- ordered Sn0.5Ge2Si0.5N4 (space group No. 6): DFT-PBEsol (remark: doubtful) directional harmonic mean hole mass ⟨1/mh*⟩⁻¹ 5.221 mₑ
- SnTiCa2O6 (space group No. 123), lattice fixed to that of Pb2TiSnO6: DFT-r2SCAN (remark: doubtful) directional harmonic mean hole mass ⟨1/mh*⟩⁻¹ 1.226 mₑ
- cubic TiSrO3 (space group No. 221), -0.75% isotropic strain within the (001) plane: DFT-PBEsol (remark: doubtful) directional harmonic mean hole mass ⟨1/mh*⟩⁻¹ 1.136 mₑ
- ZnCO3 (space group No. 167), lattice fixed to that of CdCO3: GLLB-SC (remark: doubtful) directional harmonic mean hole mass ⟨1/mh*⟩⁻¹ 2.386 mₑ
- Ga6P4SbAs (space group No. 6), (001)-plane biaxial strain: -3.6%, cell clamped out of plane: DFT-PBEsol (remark: doubtful: the gap is so narrow that the bands may be inverted) directional harmonic mean hole mass ⟨1/mh*⟩⁻¹ 0.194 mₑ
- MoW2O9 (space group No. 65), +1% isotropic strain within the (001) plane: DFT-PBEsol (remark: doubtful: the gap is so narrow that the bands may be inverted) directional harmonic mean hole mass ⟨1/mh*⟩⁻¹ 1.868 mₑ
- V2CdZnO7 (space group No. 12), 67% unlike-species pairs, C2 ordering: DFT-PBE directional harmonic mean hole mass ⟨1/mh*⟩⁻¹ 2.621 mₑ, E − E(C2 order, 100% unlike pairs) -1.230 meV atom⁻¹
- orthorhombic GeS (space group No. 62), +3% isotropic strain within the (100) plane: DFT-PBEsol (remark: doubtful) directional harmonic mean hole mass ⟨1/mh*⟩⁻¹ 0.525 mₑ; vs expt.: unstrained GeS (orthorhombic layered, Pnma): hole mass 2.44 m_e (along c, 77 K, ARPES)
- ordered In0.5Ga0.5AlS3 (space group No. 146): DFT-PBEsol directional harmonic mean hole mass ⟨1/mh*⟩⁻¹ 0.632 mₑ
- alpha-HFeO2, under uniaxial strain of +0.5% in the [100] direction: DFT-PBE directional harmonic mean hole mass ⟨1/mh*⟩⁻¹ 1.450 mₑ, max. atomic spin moment ms 3.402 μ_B, energy difference ΔE with respect to the unstrained lattice 0.077 meV atom⁻¹, uniaxial normal stress (compression negative) 0.750 GPa; vs expt.: unstrained HFeO2 (Pnma): ordered moment 3.8 μB (powder, for Fe, quoted from Bocquet and Kennedy)
- Li7SbO6 (space group No. 146): DFT-PBEsol (remark: doubtful) directional harmonic mean hole mass ⟨1/mh*⟩⁻¹ 4.849 mₑ
- RuTeSe (space group No. 31): WC directional harmonic mean hole mass ⟨1/mh*⟩⁻¹ 0.501 mₑ
- Mn2K2RbF7 (space group No. 139), +1% isotropic strain within the (001) plane: DFT-PBE (remark: not the ground state; doubtful) directional harmonic mean hole mass ⟨1/mh*⟩⁻¹ 1.284 mₑ
- KNaH2O2 (space group Pm): DFT-PBEsol (remark: doubtful) directional harmonic mean hole mass ⟨1/mh*⟩⁻¹ 1.597 mₑ
- ordered Mg0.375Cd0.125Zn0.5O (space group No. 6): r2SCAN+D3(BJ) directional harmonic mean hole mass ⟨1/mh*⟩⁻¹ 0.814 mₑ
- Al3PAs2 (space group No. 44): DFT-PBEsol directional harmonic mean hole mass ⟨1/mh*⟩⁻¹ 0.273 mₑ